Calculated properties

Al3Sb2As (space group Cmcm, orthorhombic), +1.2% [001] uniaxial strain
functional: r2SCAN meta-GGA
volume: 22 Å³ per atom

PbBi3Fe3TiO12 (space group R3, rhombohedral)
functional: r2SCAN meta-GGA
volume: 13 Å³ per atom

Pb4SnSe2Te3 (space group R3m)
functional: GFN1-xTB (tight binding)
volume: 27 Å³ per atom

Hf5PbSe8 (space group C2/m), -2% biaxial strain in the (100) plane
functional: rVV10
volume: 23 Å³ per atom

NbWFe2Co8 (space group P-4m2, tetragonal), +1.5% biaxial strain parallel to (100)
functional: DFT (PBEsol)
volume: 12 Å³ per atom

Co8Pt3 (space group C2/m, monoclinic)
functional: DFT (PBEsol)
volume: 12 Å³ per atom

LaCoGe (space group P4/nmm)
functional: DFT (PBEsol)
volume: 20 Å³ per atom
experimental value: volume 20.60 Å³/atom (diffraction)

La4Al3Cd (space group C2/m, monoclinic)
functional: rev-vdW-DF2
volume: 27 Å³ per atom

Au4CuGa (space group Cmmm)
functional: MS-PBEl
volume: 16 Å³ per atom

rocksalt CuO
functional: DFT-LDA
volume: 9 Å³ per atom
experimental value: CuO (C2/c): volume 10.11 Å³/atom (diffraction)

BaIn (space group P-1, triclinic)
functional: HSE06 hybrid DFT
volume: 39 Å³ per atom

ZnO2 (space group Pa-3)
functional: PET-OMAD-S (machine-learned potential)
volume: 10 Å³ per atom

Cd3Zn3S4Se2 (space group C2/m)
functional: DFT (PBEsol)
volume: 19 Å³ per atom

Ni7AuAl4 (space group Pm)
functional: r2SCAN+rVV10
volume: 12 Å³ per atom

ScNbMnFe (space group P42/mmc), +1.5% biaxial strain in the (001) plane
functional: MS-PBEl
remark: doubtful: the cell isn't fully relaxed
volume: 15 Å³ per atom

MoReSe4 (space group P21/m)
functional: r2SCAN+D3(BJ)
volume: 21 Å³ per atom